Simulation summary

MgCd<sub>3</sub>(O<sub>2</sub>)<sub>4</sub> in R-3, #148 was studied in r2SCANh, where its E<sub>form</sub> equals -0.94 eV atom⁻¹. NaOsO3 in R-3 was studied in DFT-r2SCAN, where its E<sub>form</sub> equals -1.41 eV atom⁻¹. Within r2SCAN+U, cesium nickel chloride in P6<sub>3</sub>/mmc, #194 is found to have a net magnetic moment μ of 0.00 μ_B/atom. Within r2SCAN+rVV10, Rb<sub>2</sub>LiIrI<sub>6</sub> in P-3m1, #164 is found to have an atomic volume of 37.0 Å³ per atom. Within DFT-r2SCAN, Zr<sub>3</sub>Se<sub>4</sub>S<sub>2</sub> in C2/m, #12 is found to have a computed energy band gap of 0.95 eV. MgZnO2 in P4/mmm was studied in DFT-HSE06, where its computed energy band gap equals 3.50 eV. Experiment gives MgZnO2 (alloy, P63mc) a band gap of 4.5 eV (film). Ag2MnOF4 in P4/m was studied in r2SCAN+U, where its atomic volume equals 13.6 Å³ per atom. BeGeN<sub>2</sub> in Pmc2<sub>1</sub>, #26 was studied in an optimally tuned hybrid with spin-orbit coupling, where its computed energy band gap equals 5.40 eV. As measured, it has a band gap of 4.9 eV (powder, diffuse reflectance). Rb<sub>2</sub>PtSe<sub>2</sub> in Cmc2<sub>1</sub>, #36 was studied in r2SCAN+rVV10, where its modulus of rigidity equals 11 GPa and its Young's modulus (Y) equals 29 GPa. CuSiO<sub>2</sub>F<sub>2</sub> in P2<sub>1</sub>/m, #11 was studied in r2SCAN+rVV10 (remark: the magnetic order is undecided), where its net magnetic moment μ equals 0.17 μ_B/atom. NiMoO(PO4) in C2/c was studied in DFT-r2SCAN, where its largest atom-resolved magnetic moment equals 1.65 μ_B, its μ_0M_s equals 0.00 T and its energy gain of the FM state over the most stable alternative spin configuration equals -66 meV per magnetic atom. dicalcium ferrite in Pmc2<sub>1</sub>, #26 was studied in DFT-r2SCAN, where its E<sub>form</sub> equals -2.41 eV atom⁻¹. In experiments on Ca2Fe2O5 (Pnma), the formation enthalpy is -2124.2 kJ/mol (298 K). Ra<sub>2</sub>AcAgCu<sub>2</sub>O<sub>7</sub> in Pmmm, #47 (compare: unasked) was studied in RPBE, where its RPBE equilibrium volume equals 16.15 Å³ per atom, its ΔE<sub>f</sub> (RPBE) equals -1.474 eV atom⁻¹ and its largest magnetic moment on any atom in GGA-RPBE equals 0.00 μ_B. Within DFT-HSE06, Lu2BiO2 in P-3m1 is found to have a computed energy band gap of 0.00 eV. Measurements on Lu2BiO2 (ThCr2Si2 type, I4/mmm) find a band gap of 0 eV (a metal, no gap). Li<sub>3</sub>MnScO<sub>3</sub>F<sub>2</sub> in P3m1, #156 was studied in r2SCAN+U, where its net magnetization after relaxing the spin orientations equals 0.00 T and its net magnetization per magnetic atom after relaxation of the spin directions equals 0.00 μ_B. Mn2FeF6 in P42/mnm was studied in r2SCAN+U, where its E<sub>form</sub> equals -2.81 eV atom⁻¹. Mn<sub>2</sub>CuGa in P4/nmm, #129 (compare: mixture) was studied in PBEsol against the same mixture, where its energy above the competing phase assemblage at the GGA-PBEsol level equals -31 meV atom⁻¹. FeClF<sub>2</sub> in P4/mmm, #123 was studied in r2SCAN+U, where its largest atom-resolved magnetic moment equals 3.96 μ_B, its μ_0M_s equals 0.00 T and its energy gain of the FM state over the most stable alternative spin configuration equals -197.1 meV per magnetic atom. Within PBEsol+DMFT at 600 K, paramagnetic, YMnI in P-3m1 (double counting: following, kelvin: 600) is found to have a DMFT gap in the paramagnetic phase of 0.0 eV, a DMFT quasiparticle mass enhancement m*/m<sub>b</sub> of 1.6, a DMFT-calculated electronic heat capacity coefficient per f.u. of 5.5 mJ/(mol K²), a DMFT long-time local moment along one axis in the paramagnetic state, maximum over sites of 0.7 μ_B and a largest unscreened (instantaneous) local moment along one axis within DMFT of 2.32 μ_B. Cs<sub>2</sub>H<sub>17</sub> in Pmm2, #25 was studied in GW (G0W0 from HSE06), where its computed energy band gap equals 5.96 eV. MnCr<sub>2</sub>Se<sub>4</sub> in C2/m, #12 was studied in r2SCAN+rVV10, where its atomic volume equals 19.9 Å³ per atom. Within DFT-HSE06, LiLu<sub>3</sub>O<sub>5</sub> in P-1, #2 is found to have a net magnetic moment μ of 0.00 μ_B/atom. UB in Cmcm, #63 was studied in DFT-r2SCAN, where its volumetric mass density equals 14.85 g/cm³, its cohesive energy equals 6.07 eV atom⁻¹ and its density of states at the Fermi energy equals 0.991 per eV per atom. germanium ditelluride in P4<sub>2</sub>/nmc, #137 was studied in r2SCAN+rVV10, where its E<sub>form</sub> equals 0.01 eV atom⁻¹. Within DFT-HSE06, Ca2OCl2 in P-3m1 is found to have a computed smallest direct gap of 6.30 eV. LuThIr in Pnma was studied in DFT-r2SCAN, where its volumetric mass density equals 13.48 g/cm³, its formation energy with respect to competing phases equals 7 meV atom⁻¹, its cohesive energy equals 6.60 eV atom⁻¹ and its density of states at the Fermi energy equals 0.52 per eV per atom. Within a test of r2SCAN+U's magnetic order (no splitting calculated), sodium nickel oxide in P2<sub>1</sub>/c, #14 is found to have a mean AM spin splitting at the HSE06 level of 0.000 eV. ScCoNi<sub>4</sub> in F-43m, #216 was studied in DFT-r2SCAN, where its volumetric mass density equals 7.64 g/cm³, its cohesive energy equals 4.76 eV atom⁻¹ and its density of states at the Fermi energy equals 0.755 per eV per atom. Within r2SCAN+rVV10, TaO2Cl in Cmcm is found to have a volumetric mass density of 6.54 g/cm³, a formation energy with respect to competing phases of 9 meV atom⁻¹ and a cohesive energy of 6.52 eV atom⁻¹. Li<sub>4</sub>Ga in I4/m, #87 was studied in DFT-PBE, where its net magnetic moment μ equals 0.00 μ_B/atom. Within DFT-r2SCAN, spinel Co<sub>2</sub>MnS<sub>4</sub> is found to have an atomic volume of 16.0 Å³ per atom. EuBiGeO6 in P312 was studied in r2SCAN+rVV10, where its E<sub>form</sub> equals -1.92 eV atom⁻¹.